A neutral Nb vacancy (VNb) in a sheet of niobium sulfide (NbS2) (36-atom cell, S-rich) was studied in PBE, where its ΔEf equals 2.85 eV.

Within LDA, 2H-LaBr2 is found to have a cell volume per atom of 31.3 Å^3/atom. In the lab, LaBr2 (P63/mmc) shows a volume of 33.71 Å³/atom (diffraction).

Within SevenNet-0 (machine-learned potential), a (100) slab of tantalum niobium nitride (TaNb3N4) [Imm2, no. 44] (4.4 Å film) is found to have an E_surf of 1.63 J m-2.

Within r2SCAN+rVV10, a (010) surface slab of intermetallic AgAl3 (about 12 Å thick ({110} on the underlying cubic axes)) (remark: doubtful) is found to have a D(E) averaged from about 0.2 eV below to about 0.2 eV above EF of 0.443 states/eV per atom.

the intermetallic CoAl6(110) surface [Immm, no. 71] (11.3 Å film) was studied in r²SCAN, where its WF equals 4.28 eV.

Within optB88-vdW, a two-dimensional (2D) nanosheet of MoSSe [P-3m1, no. 164] (2 layers) is found to have an ionisation energy of 6.03 eV.

Within PBE, the intermetallic Ni2CuZn(110) surface [Fm-3m, no. 225] (6.1 Å film) (remark: doubtful) is found to have a D(E) averaged from about 0.2 eV below to about 0.2 eV above EF of 0.717 states/eV per atom.

Within HSE03, a (100) slab of strontium zirconium tin oxide (Sr2ZrSnO6) [P4/mbm, no. 127] (5.8 Å film) is found to have an ionisation energy of 6.30 eV.

Within PBE, Si5C3Sn2 [Imm2] (remark: doubtful: it includes the strain energy of another functional's geometry) is found to have a ΔEf of 0.75 eV per atom.

Within MACE-MPA-0 (machine-learned potential), SbAs3Ta4O16 [P2, no. 3] (remark: doubtful: the cell and its end members may not have kept one structure) is found to have an excess enthalpy over a mechanical mixture of Pnna AsTaO4 and Pnna SbTaO4 of -0.574 meV/atom.

A two-dimensional (2D) nanosheet of In2SbI [P63mc, no. 186] (1 layer) was studied in r2SCAN+D3(BJ), where its avg. NN distance rNN equals 2.924 Å, its out-of-plane distance between the outermost atoms equals 5.548 Å and its a equals 4.581 Å.

A (001) slab of platinum sulfide (PtS2) [Pa-3, no. 205] (8.7 Å film) was studied in PBEsol (remark: doubtful: the cells may differ in a second way, such as a distortion that only some of them made, so their differences needn't come from the stated change), where its calculated min. direct gap equals 0.925 eV.